With optB88-vdW, we obtain for fluorite-type LaH2 (#225) a bulk modulus K of 70 GPa. Measurements on LaH2 (Fm-3m) find a bulk modulus of 66.7 GPa (at room temperature, by high-pressure x-ray diffraction).

With revPBE+D3(BJ), we obtain for C15 RbBi2 (cell parameters taken from CsBi2) (remark: doubtful) an average DOS within approximately ±0.2 eV of the Fermi level of 0.676 states/eV per atom.

With PBE, we obtain for kappa-Co3AlC (cell parameters taken from Co3ZnC) a bulk modulus K of 222 GPa.

Calculations on BeGeS3 (#160) (biaxially strained by -2.4% in the (0001) plane) with PET-MAD-S 1.6+D3(BJ) (machine-learned potential) yield an atomic volume of 18.3 A^3/atom.

Calculations on In3BP4 (P-43m) (at 1.5 GPa) with PBEsol yield an effective mass of electrons of 0.28 m0.

Calculations on BaTiO3 (Amm2) with PBE0 yield a calculated electronic band gap of 4.25 eV. When BaTiO3 (P4mm) is measured, the band gap is 3.2 eV.

With LDA, we obtain for SnGe3Br8 (#187) an atomic volume of 30.4 A^3/atom.

With HSE06@PBE, we obtain for LaAlTa2O8 (#5) a calculated electronic band gap of 5.15 eV.

With LDA, we obtain for h-BN (P63/mmc) (+2% biaxial strain in the (0001) plane, other dimensions held) a calculated smallest valence-to-conduction band gap at the same k-point of 3.213 eV. Experiment gives BN (hexagonal (layered), P63/mmc) a smallest direct gap of 6.42 eV (film, 300 K, photocurrent excitation spectroscopy).

Calculations on Li8SiGeO8 (Amm2) (+0.5% uniaxial strain along [010]) with HSE06 yield a calculated electronic band gap of 6.29 eV.

Calculations on K4TiSe4 (P-43m) with LDA (remark: without LO-TO splitting) yield a top zone-centre optical mode of 345 1/cm.

With rSCAN, we obtain for Sn3PbTe4 (Pm-3m) a heat of formation of -0.32 eV atom⁻¹.

With PBE, we obtain for Mg6Zn2CN (#123) (biaxially strained by +0.8% in the (100) plane) an atomic volume of 16.7 A^3/atom.

With MACE-MPA-0 (machine-learned potential), we obtain for PbSiGe2 (Pmm2) (on the lattice of SnSiGe2) a modulus of rigidity (Hill average) of 20.59 GPa, a Young's modulus (Voigt–Reuss–Hill average) of 56.42 GPa, a ν (Hill average) of 0.370, a v_L (polycrystal) of 3.989 km/s, a transverse wave speed c_T in a polycrystalline solid of 1.812 km/s and a Θ_D (elastic) of 207.4 K.

With PET-OMat-S (machine-learned potential), we obtain for VRu5Co4 (#123) a heat of formation of 0.19 eV atom⁻¹.

With WC, we obtain for Pb3HfTi2O9 (Cmmm) (at 8 GPa) a calculated smallest valence-to-conduction band gap at the same k-point of 2.070 eV.

With PBE, we obtain for Ge2N2O (#36) a first-shell O bond distance (max.) of 1.794 Å.

Calculations on Mg2SnGeO6 (R3) with rigid-ion Morse (force field) yield a bulk modulus K of 203 GPa.

With LDA, we obtain for ZrSnS4 (#10) (at 1.5 GPa) (remark: without LO-TO splitting) a top zone-centre optical mode of 340 1/cm.

Calculations on Hf2Zr3Ti3Si8 (Pmm2) with PET-MAD-S 1.6 (machine-learned potential) (remark: without LO-TO splitting) yield a top zone-centre optical mode of 380 1/cm.

Calculations on cubic perovskite CsCaF3 (#221) with LDA yield an atomic volume of 17.1 A^3/atom.

With PBEsol, we obtain for TiVC2 (#123) an elastic stiffness constant C13 of 127.4 GPa, an elastic stiffness constant C33 of 638.4 GPa, an elastic stiffness constant C44 of 193.0 GPa, a ν (Hill average) of 0.209, a v_L (polycrystal) of 10.28 km/s and a transverse wave speed c_T in a polycrystalline solid of 6.232 km/s.

With r²SCAN+D3(BJ), we obtain for NbMo3S7Se (#6) (biaxially strained by -1.5% in the (001) plane) an average DOS within approximately ±0.4 eV of the Fermi level of 0.285 states/eV per atom, a strain energy per atom of 7.637 meV/atom and an average in-plane stress (tensile positive) of -4.250 GPa.

With LDA, we obtain for SiGe (#8) (at 2 GPa) an atomic volume of 21.4 A^3/atom.